formula, symmetry, case, theory, result, measured
MgZnCd2Se4, "Pm, #6", 1 + 1 superlattice, MACE-MPA-0+D3(BJ) (machine-learned potential), polycrystalline shear modulus in the Voigt-Reuss-Hill approximation 15.01 GPa; Hill-averaged Young's modulus 40.87 GPa, -
zinc-blende GaAs, -, -, PET-OMAD-S (machine-learned potential), polycrystalline shear modulus in the Voigt-Reuss-Hill approximation 37.44 GPa; Hill-averaged Young's modulus 93.90 GPa; C11 96.98 GPa; C12 46.94 GPa; C44 49.05 GPa; Poisson's ratio (Voigt–Reuss–Hill average) 0.254, "shear modulus 46.6 GPa, Young's modulus 116 GPa, C11 118.8 GPa (zinc blende), C12 53.72 GPa (zincblende, single crystal, 298 K, adiabatic), C44 59.2 GPa (cubic, single crystal), Poisson's ratio 0.24"
ZnHgS2, "Pmn21, #31", -, PET-MAD-S 1.6 (machine-learned potential), polycrystalline shear modulus in the Voigt-Reuss-Hill approximation 21.20 GPa; Hill-averaged Young's modulus 57.22 GPa; maximum zone-centre phonon frequency ω_max of the modelled cell 313.1 cm-1, -
TaWMo2P4, "Pmm2, #25", -, SevenNet-l3i5 (machine-learned potential), polycrystalline shear modulus in the Voigt-Reuss-Hill approximation 94.87 GPa; Hill-averaged Young's modulus 250.3 GPa; Poisson's ratio (Voigt–Reuss–Hill average) 0.319; longitudinal sound speed in the polycrystalline material 6.149 km s⁻¹; isotropic aggregate VS 3.167 km s⁻¹; θD from elastic constants 428.7 K, -
In4P2SbAs, "P-4m2, #115", 1 + 1 superlattice, PET-OMat-S (machine-learned potential), polycrystalline shear modulus in the Voigt-Reuss-Hill approximation 24.71 GPa; Hill-averaged Young's modulus 63.20 GPa; C11 85.25 GPa; C12 19.91 GPa; C13 37.36 GPa; C33 69.01 GPa, -
In2GaAlSb4, Pm, -, PET-OMat-S (machine-learned potential), polycrystalline shear modulus in the Voigt-Reuss-Hill approximation 21.38 GPa; Hill-averaged Young's modulus 54.57 GPa; maximum zone-centre phonon frequency ω_max of the modelled cell 282.4 cm-1, -
CdMgO2, P-4m2, -, MACE-MPA-0 (machine-learned potential), polycrystalline shear modulus in the Voigt-Reuss-Hill approximation 30.26 GPa; Hill-averaged Young's modulus 82.18 GPa; C11 152.3 GPa; C12 48.00 GPa; C13 86.17 GPa; C33 121.6 GPa, -
Ag2CuAl, P4/mmm, -, EAM (force field), polycrystalline shear modulus in the Voigt-Reuss-Hill approximation 40.54 GPa; Hill-averaged Young's modulus 109.6 GPa; C11 155.3 GPa; C12 105.7 GPa; C13 106.5 GPa; C33 156.6 GPa, -
CuIr, "P4/mmm, #123", 1 + 1 superlattice, PET-OMAD-S (machine-learned potential), polycrystalline shear modulus in the Voigt-Reuss-Hill approximation 82.10 GPa; Hill-averaged Young's modulus 220.6 GPa; Poisson's ratio (Voigt–Reuss–Hill average) 0.343; longitudinal sound speed in the polycrystalline material 4.562 km s⁻¹; isotropic aggregate VS 2.229 km s⁻¹; θD from elastic constants 318.3 K, -
KLaHf2O6, "P4/mmm, #123", -, MACE-MPA-0+D3(BJ) (machine-learned potential), polycrystalline shear modulus in the Voigt-Reuss-Hill approximation 92.15 GPa; Hill-averaged Young's modulus 235.8 GPa; C11 325.5 GPa; C12 84.75 GPa; C13 107.8 GPa; C33 356.3 GPa, -
Ga2Al2AsP2Sb, "Pm, #6", -, GFN1-xTB (tight binding), polycrystalline shear modulus in the Voigt-Reuss-Hill approximation 30.62 GPa; Hill-averaged Young's modulus 79.58 GPa; maximum zone-centre phonon frequency ω_max of the modelled cell 406.4 cm-1; Poisson's ratio (Voigt–Reuss–Hill average) 0.299; calculated Vickers hardness (empirical relation) 4.624 GPa; longitudinal sound speed in the polycrystalline material 5.139 km s⁻¹, -
Ni2MnFe, "P-6m2, #187", 1 + 1 superlattice, SevenNet-l3i5 (machine-learned potential), polycrystalline shear modulus in the Voigt-Reuss-Hill approximation 85.64 GPa; Hill-averaged Young's modulus 222.2 GPa; C11 294.3 GPa; C12 103.5 GPa; C13 95.07 GPa; C33 511.9 GPa, -